Calculations on the lanthanum scandium sulfide LaSc3S4 (Pm-3m, cubic) (biaxially strained by -0.75% in the (001) plane) with r²SCAN (remark: without LO-TO splitting) yield a highest-frequency Γ mode without LO–TO splitting of 391 cm^-1.

Calculations on the magnesium selenide MgSe (P42/mnm, tetragonal) ((100) in-plane biaxial strain of +1.6%, no out-of-plane cell relaxation) with PBEsol (remark: without LO-TO splitting) yield a highest-frequency Γ mode without LO–TO splitting of 298 cm^-1.

With vdW-DF, we obtain for Cl6GeKTl (F-43m, cubic) (remark: without LO-TO splitting) a highest-frequency Γ mode without LO–TO splitting of 276 cm^-1.

Calculations on Ga3Al2As3P2 (Cm) (+1.5% shear strain between [001] and [010]) with PBEsol (remark: without LO-TO splitting) yield a highest-frequency Γ mode without LO–TO splitting of 426 cm^-1.

With PBEsol, we obtain for AlIn4P3Sb2 (Imm2, orthorhombic) (under 8 GPa pressure) (remark: without LO-TO splitting) a highest-frequency Γ mode without LO–TO splitting of 435 cm^-1.

With MACE-MPA-0 (machine-learned potential), we obtain for the cobalt silicide CoSi (Pnma, orthorhombic) ((001) in-plane biaxial strain of +2.4%, no out-of-plane cell relaxation) (remark: without LO-TO splitting) a highest-frequency Γ mode without LO–TO splitting of 344 cm^-1. As measured, unstrained CoSi (B20 cubic, P213) has a highest zone-centre phonon of 423.4 cm⁻¹ (single crystal, 40 K, inelastic neutron scattering).

Calculations on the zirconium vanadium carbide ZrV2C (P63/mmc, hexagonal) with PBEsol (remark: without LO-TO splitting) yield a highest-frequency Γ mode without LO–TO splitting of 694 cm^-1.

Calculations on ZnAl4Sb4S (R3m) with PBEsol (remark: without LO-TO splitting) yield a highest-frequency Γ mode without LO–TO splitting of 429 cm^-1.